wolframite indium niobate was studied in rev-vdW-DF2, where its bulk modulus equals 168 GPa. In experiments on it, the bulk modulus is 179 GPa (powder, synchrotron X-ray diffraction under pressure).
Within revPBE+D3, PrRu4P12 [Im-3] is found to have a bulk modulus of 186 GPa. As measured, it has a bulk modulus of 207 GPa (give or take 12, at room temperature, by x-ray diffraction under pressure, on a powder).
C15 lanthanum dialuminide was studied in r2SCAN+rVV10, where its bulk modulus equals 72 GPa. Measurements on it find a bulk modulus of 69 GPa.
orthorhombic CsSCN (cesium thiocyanate) [Pnma] was studied in revPBE+D3, Reuss's bound, as under hydrostatic pressure, where its bulk modulus equals 10 GPa. When it is measured, the bulk modulus is 13.2 GPa (adiabatic).
Within rev-vdW-DF2, tetragonal LuNi2B2C (lutetium nickel borocarbide) [I4/mmm] is found to have a bulk modulus of 196 GPa.
NaCl-type ytterbium monoselenide was studied in DFT-PBEsol, where its bulk modulus equals 59 GPa. In the lab, YbSe (Fm-3m) shows a bulk modulus of 61 GPa.
Within PBE0, cubic niobium-tin is found to have a bulk modulus of 179 GPa. Experimentally, it has a bulk modulus of 165 GPa (A15, 35 K, adiabatic).
spinel zinc thiochromite [Fd-3m] was studied in vdW-DF-cx, where its bulk modulus equals 94 GPa. When it is measured, the bulk modulus is 96 GPa (300 K, synchrotron powder XRD in a diamond anvil cell with helium).